GeO4Si (P1) (C2 ordering, 75% unlike pairs) was studied in PBE+D3 (remark: doubtful: it includes the strain energy of another functional's geometry), where its configurational energy (P21 ordering taken as zero) equals -1.295 meV atom⁻¹. Within r²SCAN, Cd5MgS3Se3 (P3m1) is found to have an effective mass of electrons of 0.15 mₑ. CoFe (P-6m2) (-0.5% (0001) biaxial strain) was studied in MEAM (force field), where its mean atomic volume equals 11.4 Å³/atom. Experiment gives unstrained CoFe (Pm-3m) a volume of 11.66 Å³/atom (diffraction). CdMnZnS3 (Imm2) (+1.5% biaxial strain in the (001) plane) was studied in GGA-PBEsol, where its effective mass of electrons equals 0.30 mₑ. Within DFT-LDA, Li2TaOsO6 (R3) (+2.4% biaxial strain in the (0001) plane, other dimensions held) is found to have an electronic DOS in a window of about ±0.2 eV centered on the Fermi energy of 0.553 states/eV per atom, a near-EF spin polarization of 29.31 % and a largest on-site spin moment of 0.869 μ_B. Within PW91+U, N2ScY (P-6m2) (external pressure of 5 GPa) is found to have a mean atomic volume of 15.0 Å³/atom. beta-tridymite SiO2 (P63/mmc) (-2.4% biaxial strain in the (0001) plane) was studied in Vashishta (force field), where its mean atomic volume equals 16.5 Å³/atom. As measured, unstrained SiO2 (P63/mmc) has a volume of 15.23 Å³/atom (diffraction). Within GGA-PBEsol, LaLuO3 (P3m1) is found to have a calculated minimum direct energy gap of 4.252 eV. In the lab, LaLuO3 (Pnma) shows an optical gap of 5.6 eV (at an unstated temperature, on a single crystal). Within rSCAN, a 2D sheet of CGePbTe (isotropic in-plane strain of -2%) (remark: doubtful) is found to have an E_vac − EF of 3.10 eV. Within GFN1-xTB (tight binding), GaN is found to have an elastic tensor component C44 of 42.48 GPa, a ν_VRH of 0.271, a Vickers hardness HV from an empirical formula of 7.991 GPa, a polycrystalline longitudinal elastic wave velocity vl of 5.600 km s⁻¹, a transverse sound velocity vt of the polycrystalline aggregate of 3.141 km s⁻¹ and a Debye temperature from elastic constants of 443.1 K. Experiment gives it a C44 of 105 GPa (wurtzite), a Poisson's ratio of 0.23 (biaxial strain, survey of literature data, x-ray lattice strain), a Vickers hardness of 12 GPa, a longitudinal speed of sound of 8 km/s (wurtzite), a transverse speed of sound of 4.444 km/s (single crystal, average of measured single-crystal elastic constants) and a Debye temperature of 600 K (wurtzite). AlN (in the GaN lattice) was studied in GGA-PBE, where its lowest zone-center optical phonon frequency (negative if imaginary) equals 234.3 cm-1. Within TPSS, InGaN2 (P4/mmm) (remark: doubtful) is found to have an electronic DOS in a window of about ±0.2 eV centered on the Fermi energy of 0.098 states/eV per atom. body-centered cubic Tl was studied in GGA-PBEsol, where its electronic DOS in a window of about ±0.2 eV centered on the Fermi energy equals 0.446 states/eV per atom, its avg. Fermi velocity vF equals 12.88 10⁵ m/s, its orientationally averaged unscreened plasma frequency equals 8.709 eV and its directionally averaged resistivity–mean free path product equals 9.072 10⁻¹⁶ Ω m². Within DFT-LDA, Cr3Te (Fm-3m) is found to have a mean atomic volume of 12.8 Å³/atom. Within SCAN, AsIn (-3% (001) biaxial strain) (remark: without LO-TO splitting) is found to have a highest-frequency Γ mode without LO–TO splitting of 221 cm-1. In experiments on unstrained AsIn (zincblende, F-43m), the highest zone-centre phonon is 217.4 cm⁻¹ (300 K, polarized micro-Raman). A 2D sheet of MoO6W (uniaxial ΔL/L0 = +1% along the in-plane direction orthogonal to a shortest lattice vector) was studied in GGA-PBEsol, where its calculated bandgap equals 1.24 eV. A 2D sheet of BrGe2P (uniaxial strain of +2.4% parallel to the shortest primitive vector, no Poisson relaxation) was studied in SCAN, where its electron affinity χ equals 4.67 eV. GeSn (R-3m) (+3% (0001) biaxial strain) was studied in r²SCAN, where its cell parameter a equals 4.463 Å, its c lattice constant equals 21.18 Å, its crystallographic density Dx equals 5.218 g cm⁻³, its average nearest-neighbor distance equals 2.657 Å, its shortest Sn–neighbor distance in the first coordination shell equals 2.657 Å and its largest Sn–ligand distance in the first coordination shell equals 2.787 Å. CoNi6Pd (R-3m) was studied in GGA-PBEsol, where its magnetic moment equals 0.69 μB/atom. Ag5NiSn2 (Pmm2) (external pressure of 3 GPa) was studied in vdW-DF2, where its electronic DOS in a window of about ±0.2 eV centered on the Fermi energy equals 0.395 states/eV per atom. Within MACE-MPA-0 (machine-learned potential), TiInO3 (R3c) is found to have an elastic tensor component C44 of 50.95 GPa. Within PBE0, Hf2KO6Y (P4/mmm) (in the KLaHf2O6 lattice) is found to have a calculated bandgap of 5.37 eV. Hf3Se8Zr (P2/m) (+0.75% (100) biaxial strain) was studied in PBE+D3(BJ), where its largest Se–ligand distance in the first coordination shell equals 2.690 Å and its relative change in the (100) interplanar spacing equals -0.298 %. Within MACE-MPA-0+D3(BJ) (machine-learned potential), GaAl4As5 (Imm2) is found to have a lowest zone-center optical phonon frequency (negative if imaginary) of 68.04 cm-1.